compound  space group  case  expt.  functional  remark  result
InGa3As3Sb  Cm  +3% uniaxial strain along [001]  -  PBEsol  -  E(ε) − E(0) 6.090 meV per atom; uniaxial stress (+ tensile, − compressive) 2.592 GPa
Pb$_{5}$C$_{4}$Ge  #156  at 2 gigapascals  -  PBEsol  -  volume 20.2 A^3/atom
Mg$_{2}$TiGeO$_{6}$  #146  -  -  PBE  -  D$_{calc}$ 4.274 g/cc; average nearest-neighbor distance 1.918 Å; lattice constant a 5.063 Å; lattice parameter c 13.92 Å; mean distance between the titanium site and the 6 closest atoms 1.994 Å
tungstia  #221  -3% [110] uniaxial strain, lateral dimensions fixed  -  PBEsol  without LO-TO splitting  ω$_{max}$(Γ) 645 cm^-1
SrSnN$_{2}$  #129  -  -  PBE  -  volume 17.1 A^3/atom
FeGaSn  #64  -  -  PBE  -  volume 18.2 A^3/atom
Y3Sc2InN6  P3m1  -1% biaxial strain in the (0001) plane  -  PET-MAD-S 1.6 (machine-learned potential)  -  volume 13.0 A^3/atom
Zn$_{6}$WTeN$_{8}$  #6  ε_[001] = -1.2%, uniaxial  -  PBE  -  calculated lowest direct bandgap 1.416 eV
NbSn$_{2}$  #70  -  a = 5.648, b = 9.86, c = 19.127 Å (diffraction, on the paper's own axes), density 8.08 g/cm³  LDA  -  lattice constant a 5.601 Å; length of lattice vector b 9.732 Å; lattice parameter c 18.90 Å; D$_{calc}$ 8.518 g/cc; average nearest-neighbor distance 2.849 Å; minimum first-shell coordination distance d$_{min}$ of Nb 2.808 Å
Sr$_{2}$ScNbO$_{6}$  #38  (010) plane strained biaxially by +3%  -  PBEsol  -  calculated lowest direct bandgap 1.970 eV
Ag$_{5}$In$_{3}$Sb$_{4}$  #25  +1.8% shear deformation between [001] and [010]  -  PBEsol  -  E(ε) − E(0) 0.385 meV per atom; shear stress 0.294 GPa
InAlO$_{3}$  #167  -  -  PBE  -  calculated band-gap energy 2.00 eV
caesium tetrachloromercurate  #4  +1.6% biaxial strain in (010), no Poisson relaxation  -  HSE06@PBE  -  calculated band-gap energy 4.34 eV
AlB$_{4}$As$_{5}$  #42  -  -  PBE+D3(BJ)  -  D$_{calc}$ 4.599 g/cc; average nearest-neighbor distance 2.135 Å; lattice constant a 3.587 Å; length of lattice vector b 28.51 Å; lattice parameter c 6.282 Å; mean distance between the arsenic site and the 3 closest atoms 2.145 Å
La$_{2}$ZrN$_{2}$S$_{2}$  #187  -  -  SevenNet-l3i5 (machine-learned potential)  -  lowest ω$_{opt}$(Γ) (< 0 if imaginary) 27.45 cm^-1
gallium(III) antimonide  -  ε_[111] = -3%, uniaxial  -  rev-vdW-DF2  -  volume 29.7 A^3/atom
CdZnTe2  P-4m2  +0.8% uniaxial strain along [001]  -  PBEsol+D3(BJ)  -  electron band mass 0.08 m0
InPN$_{2}$  #59  -  -  rev-vdW-DF2  -  D$_{calc}$ 4.563 g/cc; average nearest-neighbor distance 1.778 Å; lattice constant a 2.810 Å; length of lattice vector b 5.823 Å; lattice parameter c 7.732 Å; mean distance between the phosphorus site and the 3 closest atoms 1.616 Å
As2S3  C2/m  -  As2S3 (amorphous): shear modulus 6 GPa, Young's modulus 16.3 GPa, Poisson's ratio 0.295  PBE+D3(BJ)  -  G$_{Hill}$ 24.95 GPa; E$_{VRH}$ 59.44 GPa; Poisson's ratio (Hill) 0.191
In$_{2}$GaAlP$_{4}$  #25  -  -  PBEsol  -  lowest ω$_{opt}$(Γ) (< 0 if imaginary) 64.90 cm^-1
KTaO3  R-3  -  KTaO3 (Pm-3m): smallest direct gap 4.35 eV (single crystal, spectroscopic ellipsometry)  HSE06@PBE  -  calculated lowest direct bandgap 6.520 eV
MgGaAlO$_{4}$  #74  (001) plane strained biaxially by -1%  -  PET-OMAD-S (machine-learned potential)  -  volume 9.9 A^3/atom
In$_{2}$AlGaO$_{6}$  #146  (0001) plane strained biaxially by +2.4%  -  PBE  -  (0001) out-of-plane strain -1.872 %
BaSrSnPbO$_{6}$  #25  -  -  PBEsol  doubtful: it includes the strain energy of another functional's geometry  formation enthalpy -2.04 eV/atom